WVS3Se (P3m1) | PBE+D3(BJ) | formation energy per atom: -0.90 eV per atom
Ge1 N4 Si1 Sn1 (Pm) | SevenNet-l3i5 (machine-learned potential) | formation energy per atom: -0.19 eV per atom
Ba3 Co1 O6 Pt1 (C2/c) | PBE+U | formation energy per atom: -2.27 eV per atom
Ba2 Co2 Cr1 F12 (P1̄) | PBE+U | formation energy per atom: -3.17 eV per atom
Ge3 Sn1 (C2/m) | PET-OMat-S (machine-learned potential) | formation energy per atom: 0.05 eV per atom
Cd1 Co2 Hg1 (Fm3̄m) | MACE-MPA-0 (machine-learned potential) (remark: not the ground state) | formation energy per atom: 0.45 eV per atom
rock-salt SnSb (Fm-3m) | PBE | formation energy per atom: 0.01 eV per atom
Pb6 S1 Se5 (Cm) | PET-OMAD-S (machine-learned potential) | formation energy per atom: -0.41 eV per atom
Ta5P6 (P63/mcm) | PBE | formation energy per atom: -0.56 eV per atom
tetragonal WO₃ (P4/ncc) | PBE (remark: doubtful: it includes the strain energy of another functional's geometry) | formation energy per atom: -2.24 eV per atom; vs measured: WO3 (P21/c): formation enthalpy = -842.9 kJ/mol, or -2.184 eV/atom
In4 S1 Se3 (P3m1) | r2SCAN+D3(BJ) | formation energy per atom: -0.69 eV per atom
Nb2 Se5 (C2/m) | PBE (remark: doubtful: it includes the strain energy of another functional's geometry) | formation energy per atom: -0.41 eV per atom
Pb1 Se1 Sn1 Te1, isolated sheet | WC (remark: doubtful: it includes the strain energy of another functional's geometry) | formation energy per atom: -0.31 eV per atom
B20 MnSi (P2₁3) | r2SCAN+rVV10 (remark: doubtful: it includes the strain energy of another functional's geometry) | formation energy per atom: -0.37 eV per atom; vs measured: formation enthalpy = -14.48 kcal/mol, or -0.314 eV/atom (298 K)
As2 Co2 Ni1 Pt1 (P6̄2m) | PET-OMat-S (machine-learned potential) | formation energy per atom: -0.06 eV per atom
Cd2 Hg2 Se3 Te1 (Pm) | r²SCAN (remark: doubtful: it includes the strain energy of another functional's geometry) | formation energy per atom: -0.47 eV per atom
Ge3 N4 (I4̄3d) | LDA | formation energy per atom: -0.33 eV per atom; vs measured: Ge3 N4 (phase not stated): formation enthalpy = -0.0967 eV/atom (298 K)
Mn1 S2 Zn1 (P3̄m1) | PBE (remark: not the ground state) | formation energy per atom: -0.49 eV per atom
YGe2NbO8 (I-4) | PBEsol | formation energy per atom: -2.43 eV per atom
Mo1 Nb1 P3 Ta1 (P6̄) | PET-OMAD-S (machine-learned potential) | formation energy per atom: -0.96 eV per atom
Au1 In1 O1 (P4₂22) | MACE-MPA-0 (machine-learned potential) | formation energy per atom: -0.32 eV per atom
Co5 N8 (F4̄3m) | LDA (remark: doubtful: it includes the strain energy of another functional's geometry) | formation energy per atom: 0.11 eV per atom
Hf1 Nb1 O4 (P2₁) | r²SCAN | formation energy per atom: -3.31 eV per atom
Cl3 Cs2 Ge2 I3 (P4̄m2) | PBEsol | formation energy per atom: -1.18 eV per atom